Calculated properties

trigonal MgGeN2 (space group P3m1), +1.5% biaxial strain in the (0001) plane by DFT (PBEsol) → cell volume per atom 12.3 Å³/atom
Rh, at 20 GPa by GFN1-xTB (tight binding) → cell volume per atom 13.1 Å³/atom; vs lab value: Rh (Fm-3m) at ambient pressure: volume 13.75 Å³/atom (diffraction)
rock-salt TiC (space group Fm-3m), +1.2% biaxial strain in the (001) plane by DFT (PBEsol) → cell volume per atom 10.1 Å³/atom; vs lab value: unstrained TiC (Fm-3m): volume 10.13 Å³/atom (diffraction)
zinc-blende AlP (space group F-43m), at 6 GPa by rSCAN → cell volume per atom 19.3 Å³/atom
ScInYN3 (space group P3m1) by DFT (PBE) → cell volume per atom 13.1 Å³/atom
trigonal tantalum vanadium molybdenum carbide Ta2VMoC2 (space group P3m1) by revPBE → cell volume per atom 13.1 Å³/atom
Ruddlesden-Popper Sr2TiO4 (space group I4/mmm) by PET-OMAD-S (machine-learned potential) → cell volume per atom 13.4 Å³/atom; vs lab value: volume 13.58 Å³/atom (diffraction)
cubic BN (space group F-43m), +0.5% biaxial strain in the (001) plane by PBEsol+D3(BJ) → cell volume per atom 5.9 Å³/atom; vs lab value: unstrained BN (F-43m): volume 5.91 Å³/atom (diffraction)